VCo2Ge (space group Fm-3m) (at 12 GPa) was studied in DFT-LDA, where its density of states within about 0.2 eV of the Fermi energy equals 1.339 states/eV per atom, its Fermi-surface average of vF equals 1.693 10⁵ m/s, its spin polarization P close to the Fermi level equals -16.02 % and its maximum spin magnetic moment on a single atom equals 0.749 Bohr magnetons. Sn2GeSiO8 (space group Cmmm) (-1.5% isotropic strain within the (010) plane) was studied in GGA-PBEsol, where its low-frequency dielectric constant equals 13.2. NaBiS2 (space group I4_1/amd) was studied in GLLB-SC, where its reciprocal of the direction-averaged inverse hole effective mass equals 0.165 mₑ. galena (PbS) (space group Fm-3m) (started as rocksalt) was studied in GGA-PBEsol, where its V/N equals 25.7 Å^3/atom. In experiments on it, the volume is 26.06 Å³/atom (250 K, diffraction). Ta2VMn (space group P2/m) (+1% isotropic strain within the (001) plane) was studied in vdW-DF-cx, where its density of states within about 0.2 eV of the Fermi energy equals 0.949 states/eV per atom, its Fermi-surface average of vF equals 3.870 10⁵ m/s, its strain energy per atom equals 2.728 meV/atom and its average in-plane stress (tensile positive) equals 3.029 GPa. Within GGA-PBEsol, Cd3MnS4 (space group Pmm2) is found to have a CBM effective mass of 0.18 mₑ. TaRuN2 (space group P-6) was studied in DFT-LDA, where its density of states within about 0.4 eV of the Fermi energy equals 0.664 states/eV per atom. Within PET-OMAD-S+D3(BJ) (machine-learned potential), CdMgSSe (space group P3m1) is found to have a formation energy from the elements of -0.96 eV per atom. cubic BaZrO3 (space group Pm-3m) (+1% uniaxial strain along [111]) was studied in RPBE, where its V/N equals 15.5 Å^3/atom. In experiments on unstrained BaZrO3 (Pm-3m), the volume is 14.73 Å³/atom (diffraction). Within SevenNet-l3i5 (machine-learned potential), ThAsSe (space group P4/nmm) is found to have a lowest q = 0 optical phonon frequency ν_opt (minus sign if imaginary) of 45.81 cm^-1. Within GGA-PBEsol, vacancy-ordered double perovskite Cs2SnCl6 (space group Fm-3m) (+2.4% isotropic strain within the (001) plane) is found to have a CBM effective mass of 0.58 mₑ. Within r²SCAN, Ta2W3N5 (space group Cm) (+3% biaxial strain in the (010) plane) is found to have a computed energy gap of 0.00 eV. PdNi3Ge4 (space group Pm) was studied in MACE-MPA-0 (machine-learned potential), where its bulk modulus equals 120 GPa. Rb2Fe3HfF12 (space group C2/m) was studied in PBE+U, where its computed k-mesh bandgap (can be wider than the actual bandgap, values under 0.1 eV given as 0) equals 3.14 eV. Sr2SnNbO6 (space group P4/mmm) was studied in SevenNet-0 (machine-learned potential) (remark: without LO-TO splitting), where its highest-frequency Γ mode without LO–TO splitting equals 617 cm^-1. Within WC, MnFe2Pd4Ni5 (space group Pmm2) (+2.4% isotropic strain within the (100) plane) is found to have a computed energy gap of 0.00 eV.